Simulation summary

Pd7Al3 (space group C2/m, #12) by hybrid DFT (HSE06) → average volume per atom 14.4 Å3/atom
BAlN2 (space group Pca21, #29), under biaxial strain of +3% in the (001) plane by TPSS → average volume per atom 8.2 Å3/atom
ZnHg3S4 (space group R3m, #160) by PET-OMAD-S (machine-learned potential) → average volume per atom 23.7 Å3/atom
InAlTe2 (space group I-42d, #122) by DFT (PBEsol) → average volume per atom 31.8 Å3/atom
CS2 (space group P42/mnm, #136), P = 2 GPa by r2SCAN+rVV10 → average volume per atom 21.9 Å3/atom
MgHg4S5 (space group P3m1, #156), uniaxial [1-100] strain of -3% by DFT (PBEsol) → average volume per atom 24.7 Å3/atom
Ti6C3N2 (space group C2/m, #12), under biaxial strain of -2% in the (010) plane by DFT (r2SCAN) → average volume per atom 10.5 Å3/atom
PbTiO3 (space group R-3c, #167) by SevenNet-l3i5 (machine-learned potential) → average volume per atom 12.5 Å3/atom; vs observed: PbTiO3 (P4mm): volume 12.67 Å³/atom (158 K, diffraction)
Nb2SnMoSe8 (space group Pmm2) by r2SCAN+D3(BJ) → average volume per atom 22.9 Å3/atom
Ba2Pd4Sn3Bi (space group P-4m2, #115) by MS1 → average volume per atom 24.7 Å3/atom
CaRu2S5O (space group Cm), +1% uniaxial strain along [100] by DFT (PBEsol) → average volume per atom 16.1 Å3/atom
Nb2In (space group Cmcm, #63) by MACE-MPA-0 (machine-learned potential) → average volume per atom 19.4 Å3/atom